Computed values

As measured, BiB2O4(OH) (P31) has a band gap of 4.28 eV (powder, 295 K, UV-Vis diffuse reflectance). When BiB$_2$O$_4$(OH) (space group No. 144) is calculated with HSE06 hybrid DFT, the computed E$_g$ is 5.14 eV. We ran r2SCAN meta-GGA on Sc$_2$CuGe$_2$ (space group No. 127) and found that its formation enthalpy is -0.69 eV per atom. When K$_2$NaTlBr$_4$ (space group No. 10) is calculated with r2SCAN+rVV10, the formation enthalpy is -1.65 eV per atom. Measurements on PdPtF6 (LiSbF6 type, R-3) find a saturation moment per atom of 0.212 μB (4.2 K, magnetization vs 1/H). We ran r2SCAN meta-GGA on PdPtF$_6$ (space group No. 14) and found that its saturation magnetization is 0.22 T. When TiRuC (space group P-62m) is calculated with r2SCAN meta-GGA, the interband ε$_2$ averaged over 800–2500 nm is 21. We ran r2SCAN meta-GGA on PbB2O3F2 (space group P31m) and found that its average QTAIM atomic volume of Pb is 20.6 Å³, its average QTAIM atomic volume of B is 1.1 Å³, its average QTAIM atomic volume of O is 12.4 Å³ and its average QTAIM atomic volume of F is 11.8 Å³. We ran r2SCAN+U on LiMgCoF$_6$ (space group No. 102) and found that its V/N is 10.6 Å3/atom. When LaPtAuSn$_2$ (space group No. 129) is calculated with r2SCAN meta-GGA, the volume-normalised absorption cross-section of a small spherical particle in water over 400–700 nm is 17 μm²/μm³ and the volume-normalised absorption cross-section of a small spherical particle in water over 700–1350 nm is 7.7 μm²/μm³. In the lab, Ca4Al2Fe2O10 (Ima2) shows a formation enthalpy of -5080 kJ/mol (298 K). When Ca2FeAlO5 (space group Pnma) is calculated with r2SCAN+U, the formation enthalpy is -2.91 eV per atom. When Hf2Pt2Cu2InAl (space group P-4m2) is calculated with r2SCAN meta-GGA, the L* is 72, the color coordinate a* is 7, the yellowness (b*) is 4 and the CIELAB chroma C* is 8. When Nb$_2$VFe (space group No. 123) is calculated with r2SCAN meta-GGA, the average QTAIM atomic volume of Nb is 16.1 Å³, the average QTAIM atomic volume of V is 12.4 Å³ and the average QTAIM atomic volume of Fe is 15.3 Å³. We ran r2SCAN meta-GGA on La4CuIn3 (space group P4/mmm) (remark: metallic, and in good metals electrons carry most of the heat) and found that its K/μ is 2.41, its longitudinal speed of sound is 3.36 km/s, its transverse acoustic velocity is 1.74 km/s, its average sound speed v$_{avg}$ is 1.94 km/s, its Debye temperature θ$_D$ is 188 K and its minimum lattice thermal conductivity is 0.40 W m-1 K-1. When Sr$_2$CuN$_2$ (space group No. 139) is calculated with r2SCAN meta-GGA, the net spin moment is 0.00 Bohr magnetons per atom. When KBiMnCl$_6$ (space group No. 163) is calculated with r2SCAN+U+rVV10, the net spin moment is 0.56 Bohr magnetons per atom. We ran r2SCAN+U on RbSrNpBr$_6$ (space group No. 163) and found that its formation enthalpy is -2.12 eV per atom. When V$_2$Mn$_3$Al (space group No. 65) is calculated with r2SCAN meta-GGA, the V/N is 13.7 Å3/atom. We ran r2SCAN meta-GGA on La$_2$PdAg$_3$ (space group No. 25) (remark: elastically unstable) and found that its 11 component of the elastic stiffness tensor in Voigt notation is 61.0 GPa, its 12 component of the elastic stiffness tensor in Voigt notation is 43.8 GPa, its 13 component of the elastic stiffness tensor in Voigt notation is 48.8 GPa, its 22 component of the elastic stiffness tensor in Voigt notation is 100 GPa, its 23 component of the elastic stiffness tensor in Voigt notation is 88.9 GPa and its 33 component of the elastic stiffness tensor in Voigt notation is 106 GPa. We ran r2SCAN+rVV10 on Er$_6$MnTe$_2$ (space group No. 189) (remark: 4f moments left out) and found that its logarithmic volume derivative of the magnetic moment is 0.58 and its bulk modulus B is 61.4 GPa. We ran r2SCAN+rVV10 on Tl2SrCaBr6 (space group R3) and found that its EFG tensor eigenvalue V$_{zz}$ for Sr is 1.53 ×10²¹ V/m², its electric field gradient asymmetry η at the strontium nucleus is 0.00, its unsigned quadrupole coupling constant (QCC) of Sr is 11.3 MHz, its highest zero-field quadrupole resonance frequency of the Sr nuclei is 1.88 MHz, its EFG tensor eigenvalue V$_{zz}$ for Ca is 0.43 ×10²¹ V/m² and its electric field gradient asymmetry η at the calcium nucleus is 0.00. When KMnP4O12 (space group C2/m) is calculated with r2SCAN+U (remark: elastically unstable), the calculated density is 2.59 g cm⁻³. When lucabindiite (KAs$_4$O$_6$Cl) is calculated with r2SCAN+rVV10, the EFG tensor eigenvalue V$_{zz}$ for K is 1.45 ×10²¹ V/m², the electric field gradient asymmetry η at the potassium nucleus is 0.00, the unsigned quadrupole coupling constant (QCC) of K is 2.11 MHz, the highest zero-field quadrupole resonance frequency of the K nuclei is 1.06 MHz, the EFG tensor eigenvalue V$_{zz}$ for As is -25.6 ×10²¹ V/m² and the electric field gradient asymmetry η at the arsenic nucleus is 0.00. When silver chromium diselenide (space group No. 166) is calculated with r2SCAN meta-GGA, the EFG tensor eigenvalue V$_{zz}$ for Se is 8.80 ×10²¹ V/m² and the electric field gradient asymmetry η at the selenium nucleus is 0.00. When KNa2Mg2H7 (space group I4/mmm) is calculated with r2SCAN+rVV10, the electron effective mass for density of states calculations is 1.2 m_0, the effective density of states in the conduction band at 300 K is 3.4e+19 cm^-3, the energy separation to the next conduction band is 0.47 eV, the m$_h$* is 1.2 m_0, the DOS effective mass m*$_{DOS}$ (holes) is 3.7 m_0 and the N$_v$ at 300 K is 1.8e+20 cm^-3. When CaRu$_2$Ga$_2$B (space group No. 123) is calculated with r2SCAN meta-GGA, the ħω_p (intraband, unscreened) is 4.10 eV, the minimum principal-axis bare plasma energy ħω_p,min is 3.89 eV, the lowest-energy plasmon is 15.02 eV, the solar energy absorption of an opaque layer is 52 %, the daylight transmittance of a 10 nm film is 34 % and the width of the energy range where the principal components of Re ε differ in sign is 0.00 eV. When K3TbDy2O6 (space group C2/m) is calculated with r2SCAN meta-GGA, the minimum dysprosium–oxygen bond distance d$_{min}$ is 2.30 angstrom, the minimum terbium–oxygen bond distance d$_{min}$ is 2.32 angstrom and the minimum potassium–oxygen bond distance d$_{min}$ is 2.78 angstrom. We ran r2SCAN meta-GGA on Ta$_3$V$_7$Si$_6$ (space group No. 189) and found that its unscreened plasma frequency is 1.84 eV, its root-mean-square Fermi velocity is 1.80 ×10⁵ m/s, its electrical resistivity times electron MFP is 28.8 ×10⁻¹⁶ Ω m², its minimum plasma energy ħω_p is 1.60 eV, its largest principal value of ω$_p$ is 2.24 eV and its ρλ product along the best axis is 19.5 ×10⁻¹⁶ Ω m². When Sr3In4Pb (space group Cmcm) is calculated with r2SCAN meta-GGA, the interband contribution to ε$_2$ at 0.5 eV is 28, the interband contribution to ε$_2$ at 0.75 eV is 23, the interband contribution to ε$_2$ at 1 eV is 19, the interband contribution to ε$_2$ at 1.25 eV is 24, the interband contribution to ε$_2$ at 1.5 eV is 28 and the interband contribution to ε$_2$ at 2 eV is 28. When K2Na3InO4 (space group Pnnm) is calculated with r2SCAN meta-GGA, the c-axis electron effective mass is 0.39 m_0, the effective mass of electrons along the crystallographic b axis is 0.40 m_0 and the a-axis electron effective mass is 0.41 m_0. When Zr3ZnS (space group Cmcm) is calculated with r2SCAN meta-GGA, the ħω_p (intraband, unscreened) is 3.05 eV, the minimum principal-axis bare plasma energy ħω_p,min is 2.35 eV, the lowest-energy plasmon is 17.56 eV, the solar energy absorption of an opaque layer is 46 %, the daylight transmittance of a 10 nm film is 27 % and the width of the energy range where the principal components of Re ε differ in sign is 0.00 eV. When MnInF$_5$ (space group No. 71) is calculated with r2SCAN+U, the V/N is 15.5 Å3/atom. We ran r2SCAN meta-GGA on ordered Zr$_{1.5}$Ti$_{0.5}$Zn (space group No. 123) and found that its electronic DOS at the Fermi energy is 0.71 per eV per atom. When Rb2Ce2ScS6 (space group C2/m) is calculated with r2SCAN+rVV10, the net spin moment is 0.09 Bohr magnetons per atom.